1. AlN [#216], -1% biaxial strain in the (001) plane: optB88-vdW volume per atom 10.6 A^3/atom [measured: unstrained AlN (P63mc): volume 10.43 Å³/atom (diffraction)]
2. Ba2O4Sc [#139]: r²SCAN heat of formation -3.00 eV atom⁻¹
3. AlIr2Mg2 [#71]: PBEsol heat of formation -0.45 eV atom⁻¹
4. In4SSe3 [#160]: rVV10 heat of formation -0.51 eV atom⁻¹